First-principles data

Calculations on ZnLaSi (P-6m2) with r²SCAN yield an elastic constant C13 of 41.15 GPa, an elastic constant C33 of 126.4 GPa, an elastic constant C44 of 61.22 GPa, a Poisson's ratio (Hill average) of 0.193, a longitudinal speed of sound in a polycrystal of 5.320 km/s and a transverse speed of sound in a polycrystal of 3.283 km/s. With rSCAN, we obtain for Heusler SnNi2Lu (Fm-3m) a volume of 16 Å³ per atom. As measured, it has a volume of 15.97 Å³/atom (diffraction). Calculations on AuSr2Sb (Fm-3m) with r²SCAN yield a volume of 31 Å³ per atom. With HSE, we obtain for SnHgAg2S2Se2 (Fmm2) (remark: doubtful) an extinction coefficient at 589 nm of 0.587. Calculations on MoN (P63/mmc) (-1.5% (11-20) biaxial strain) with HSE yield a volume of 10 Å³ per atom. Measurements on unstrained MoN (P63mc) find a volume of 10.01 Å³/atom (diffraction). Calculations on Co5Zr (F-43m) (uniaxial strain ∥ [111]: -3.6%) with HSE yield a density of states within about 0.2 eV of the Fermi level of 0.380 states/eV per atom, a spin polarisation near the Fermi level of -7.91 % and a largest spin moment on one atom of 1.889 μB. With HSE, we obtain for inverse perovskite Sr3GeO (Pnma) (pressure: 2 GPa) a calculated smallest direct gap of 0.774 eV and a median energy of the optical transitions of 2.878 eV. With PET-OMAD-S (machine-learned potential), we obtain for GaAuSe2 (R-3m) (remark: without LO-TO splitting) a top optical phonon of 269 cm⁻¹. With rev-vdW-DF2, we obtain for W3Se2Te4 (P3m1) (uniaxial strain ∥ [1-100]: -1.6%) a mean electron mass of 0.46 electron masses. With GGA-PBEsol, we obtain for Yb2Eu2Bi2O (I4/mmm) (+1.5% biaxial strain in the (001) plane) a volume of 26 Å³ per atom. With PET-OMat-S (machine-learned potential), we obtain for Ag3Na3As2 (R-3m) an elastic constant C44 of 9.15 GPa, a Poisson's ratio (Hill average) of 0.353, a longitudinal speed of sound in a polycrystal of 3.001 km/s, a transverse speed of sound in a polycrystal of 1.431 km/s and an elastic Debye temperature of 166.3 K. With PBEsol0, we obtain for C14H24Si2 (C2/m) a calculated band gap of 6.4 eV. With PET-OMat-S (machine-learned potential), we obtain for WBO4 (I-4) (remark: doubtful: it relaxed to a cell whose proportions differ from the given one's by over 8%) a volume of 16 Å³ per atom. With HISS, we obtain for Xe (Im-3m) a calculated band gap of 7.9 eV. When Xe (solid, Fm-3m) is measured, the band gap is 9.3 eV (55 K). With SevenNet-l3i5 (machine-learned potential), we obtain for Bi4Mg5Sr (P-3m1) a lowest optical phonon at the zone centre (negative if imaginary) of 23.65 cm⁻¹. With r²SCAN, we obtain for Sn4Ca2Eu (Immm) a bulk modulus of 39 GPa. With GAM, we obtain for delafossite InAgO2 (R-3m) (-3% (11-20) biaxial strain, out-of-plane dimension fixed) a calculated smallest direct gap of 1.299 eV. In experiments on unstrained InAgO2 (3-layer polytype, R-3m), the smallest direct gap is 3.0 eV (powder, diffuse reflectance). With r²SCAN, we obtain for Ni3CoHf4Ge4 (I-42m) (-1% (001) biaxial strain) a density of states within about 0.4 eV of the Fermi level of 0.561 states/eV per atom, an energy relative to the unstrained cell of 2.882 meV/atom and a mean in-plane stress, positive in tension of -2.902 GPa. Calculations on LiMgP (P4/nmm) with GGA-PBEsol yield an elastic constant C33 of 114.8 GPa, an elastic constant C44 of 58.71 GPa, a Poisson's ratio (Hill average) of 0.187, a longitudinal speed of sound in a polycrystal of 7.507 km/s, a transverse speed of sound in a polycrystal of 4.658 km/s and an elastic Debye temperature of 610.8 K. With MACE-MPA-0 (machine-learned potential), we obtain for CoPtGeSi (P4mm) (in the PtTiGeSi lattice) a shear modulus (Hill average) of 24.86 GPa, a Young's modulus (Hill average) of 68.07 GPa, an elastic constant C11 of 121.5 GPa, an elastic constant C12 of 86.65 GPa, an elastic constant C13 of 78.00 GPa and an elastic constant C33 of 84.38 GPa. With rVV10, we obtain for Pt2SnHfS8 (P2/m) an energy of formation of -0.7 eV per atom. Calculations on Ga2In5As2Sb5 (R3m) with PET-OMat-S (machine-learned potential) yield an energy of formation of -0.1 eV per atom. With GGA-PBEsol, we obtain for In2Rh (I4/mcm) a bulk modulus of 96 GPa. Calculations on Ni2CoPt2Fe2 (C2/m) with PBEsol+DMFT yield a largest lasting moment of a d shell in the paramagnet of 2.430 μB and a largest instantaneous moment of a d shell of 2.714 μB. Calculations on RbAsH6 (Pmmm) (pressure: 2.5 GPa) with optB88-vdW yield a volume of 13 Å³ per atom. Calculations on SnFeNbLi (F-43m) (+0.5% (001) biaxial strain) with HSE yield a calculated smallest direct gap of 1.784 eV, an energy relative to the unstrained cell of 0.541 meV/atom and a mean in-plane stress, positive in tension of 1.520 GPa. Calculations on RuMn3Y2Si4 (P-4m2) with DFT-LDA yield a density of states within about 0.2 eV of the Fermi level of 0.495 states/eV per atom, a spin polarisation near the Fermi level of -13.05 % and a largest spin moment on one atom of 2.194 μB. With BEEF-vdW, we obtain for RuO4 (C2/c) (+2% biaxial strain in the (001) plane, other dimensions held) (remark: doubtful) a hole mass (harmonic mean over directions) of 5.856 m_e. With PET-OMat-S (machine-learned potential), we obtain for Tl2BaPb2Te4 (C2/m) a volume of 39 Å³ per atom. With r2SCAN+rVV10, we obtain for Nb2Se (P4/nmm) (+2% (001) biaxial strain, out-of-plane dimension fixed) a calculated band gap of 0.0 eV. With GGA-PBEsol, we obtain for NbP (I41md) a bulk modulus of 203 GPa. In the lab, NbP (I41md) shows a bulk modulus of 207 GPa (synchrotron XRD in a diamond anvil cell). Calculations on CH6F6N3As (R-3m) (pressure: 6 GPa) with r2SCAN+D3(BJ) (remark: doubtful: two programs disagree under rVV10) yield a mean distance to the nearest neighbour of 1.321 Å, a shortest distance from F to its first shell of neighbours of 1.729 Å and a longest distance from F to its first shell of neighbours of 1.734 Å.